Q: What does optB86b-vdW give for InSbSe4 in P2/m, No. 10?
A: The calculated band gap is 0.00 eV.

Task: estimate the evGW0 result for double perovskite Sr2CaWO6 in P21/c, No. 14.
Answer: calculated band gap 5.56 eV
Experimentally, it has a band gap of 3.51 eV (double perovskite, powder, optical gap quoted from earlier work).

Task: estimate the HSE06 result for hafnium sulfate (Hf(SO4)2) in Pnma, No. 62.
Answer: calculated band gap 6.25 eV

Task: estimate the an optimally tuned hybrid result for α-lithium aluminum hexahydride.
Answer: calculated band gap 6.11 eV